First-principles data

- monoclinic FeSc2Sn2 (#12): DFT-r2SCAN states at the Fermi level per eV per atom of its element (Sc 3d) 0.68, states at the Fermi level per eV per atom of its element (Fe 3d) 0.60, states at the Fermi level per eV per atom of its element (Sn 5s) 0.010, states at the Fermi level per eV per atom of its element (Sn 5p) 0.15
- triclinic Ag9BS6 (#1): r2SCAN with spin–orbit coupling valence spin splitting 35 meV, conduction spin splitting 0.00 meV, conduction spin splitting coefficient α 0.06 eV Å
- orthorhombic HfNbP (#62): DFT-r2SCAN (remark: metallic, and in good metals electrons carry most of the heat) bulk over shear modulus 1.73, longitudinal sound speed 5.75 km/s, transverse sound speed 3.28 km/s, mean sound speed 3.65 km/s, Debye temperature 425 K, minimum lattice thermal conductivity 1.0 W/(m K)
- hexagonal FeGe2Zr6 (#189): DFT-r2SCAN log moment slope with log volume 4.42, hydrostatic bulk modulus 106 GPa
- TlCu2SnF8 (P-1): DFT-r2SCAN sizes of spin moments (with spin-orbit coupling, Cu) 0.42 μB, net spin moment (with spin-orbit coupling) 1.00 μB per formula unit
- orthorhombic Al2BaO4 (#19): DFT-r2SCAN energy of formation -3.3 eV per atom [measured: Al2BaO4 (P63): formation enthalpy = -2324 kJ/mol, or -3.441 eV/atom (298 K, Kubaschewski's thermochemical tables)]
- orthorhombic GeRh5Sn2 (#55): DFT-r2SCAN states at Fermi level with spin-orbit coupling 0.81 per eV per atom
- monoclinic CrF6Tl3 (#14): r2SCAN+U site moments (Cr) 2.41 μB
- Sc4CuAu3 (R-3m): DFT-r2SCAN reflectance (450 nm) 28 %, reflectance (550 nm) 30 %, reflectance (633 nm) 49 %, reflectance (650 nm) 52 %
- orthorhombic Li4PbSnSr2 (#25): DFT-r2SCAN calculated band gap 0.0 eV
- tetragonal Br4Cs2HfI2 (#139): r2SCAN+rVV10 electron mass (in the ab plane) 2.0 m_e, electron mass (along c) 0.91 m_e
- monoclinic AgBiO2 (#11): r2SCAN+rVV10 hole mass (along b) 0.94 m_e, hole mass (at 3° from the normal to the bc plane) 1.2 m_e, hole mass (at 3° from c) 4.2 m_e